Computed values

crystal, symmetry, case, experiment, method, remark, result
monoclinic RaLuCuSe3, C2/m, -, -, DFT (r2SCAN), -, formation energy -1.6 eV/atom
Co2Ni, Pnma, "u: 4.0, j: 0.44, double counting: fixed, kelvin: 600", -, "PBEsol+DMFT at 600 K with U = 4 eV, J = 0.44 eV and a fixed double counting", -, "DMFT magnetic-ion character of the band-edge states (lesser of the two edge values, 0 if there is no gap or a broad band defines it) 0.0 %"
tetragonal zinc diarsenide, I4_122, -, ZnAs2 (P21/c): band gap = 0.92 eV, DFT (r2SCAN), -, computed lowest direct bandgap 1.10 eV
tetragonal MgV2O4, I4_1/amd, -, -, DFT (r2SCAN), -, computed lowest direct bandgap 0.75 eV
monoclinic BaAl2SiS6, Cc, -, -, r2SCAN+rVV10, -, computed band gap E_g 3.5 eV
CsK2Ho(PO4)2, P-3m1, -, -, G0W0 with the Bethe-Salpeter equation (from r2SCAN), 4f levels left out, lowest direct exciton energy (G0W0+BSE) 7.56 eV; computed binding energy of the exciton associated with the optical gap 0.82 eV
rhombohedral Na3Cr4O8, R3m, -, -, DFT (r2SCAN), -, computed lowest direct bandgap 0.17 eV
orthorhombic AgSeO3, Pnma, bands: r2scan, -, DFT (r2SCAN), -, frontier d-band width W 0.56 eV; largest hopping integral in the frontier d bands 0.024 eV; dimensionality of the network of ions linked by large transfer integrals 3; energy spread of the frontier d-orbital levels 0.00 eV
Ba2Zr3F16, P-1, -, -, PBE0, -, volume per atom 21 Å³ per atom
tetragonal iron(II) chromate, I4_1md, -, -, r2SCAN+U, -, crystallographic density D_x 4.92 g cm⁻³; DOS at the Fermi level 0.213 per eV per atom
α-vanadium(IV) oxide sulfate, P4/n, -, -, r2SCAN+U+rVV10, the magnetic order is undecided, magnetic moment 0.1 Bohr magnetons per atom
monoclinic KCrTi2O6, C2/m, -, -, r2SCAN+U, -, crystallographic density D_x 3.72 g cm⁻³
monoclinic Li2Ni3O6, C2/m, -, -, r2SCAN+U, -, formation energy -1.3 eV/atom
hexagonal Tc2GaC, P6_3/mmc, -, -, DFT (r2SCAN), -, shear modulus 67 GPa; E 181 GPa
1T-tantalum diselenide, -, -, -, r2SCAN+rVV10, -, formation energy -0.9 eV/atom
orthorhombic BaAu2In, Cmcm, -, -, DFT (PBE), -, formation energy -0.5 eV/atom
double perovskite Cs2CuInBr6, -, -, -, r2SCAN+rVV10, -, volume per atom 31 Å³ per atom
RbCrCl3, P63/mmc, -, -, DFT (PBE), -, crystallographic density D_x 2.97 g cm⁻³; energy above the convex hull of competing phases 86 meV per atom; energy of cohesion 3.23 eV/atom
YAcPdSe2S, Cmcm, -, -, DFT (r2SCAN), -, formation energy -2.0 eV/atom
trigonal HgW2Se4, P-3m1, -, -, r2SCAN+rVV10, -, computed band gap E_g 0.8 eV
monoclinic cesium chromium trichloride, P2_1/c, -, -, r2SCAN+rVV10, -, crystallographic density D_x 3.44 g cm⁻³; energy above the convex hull of competing phases 37 meV per atom; energy of cohesion 3.54 eV/atom
orthorhombic Fe2MnSn, Cmcm, -, "Fe2MnSn (P63/mmc): saturation moment per atom = 1.468 μB (polycrystal, 10 K)", DFT (r2SCAN), -, magnetic moment 2.1 Bohr magnetons per atom
tetragonal Sr2RuH5, P4/mmm, -, -, DFT (r2SCAN), -, magnetic moment 0.1 Bohr magnetons per atom
rhombohedral Y2O2BrCl, R3m, -, -, derived from G0W0 with the Bethe-Salpeter equation (from r2SCAN), -, "computed abs(E_g,opt − 5.2 eV) 0.37 eV"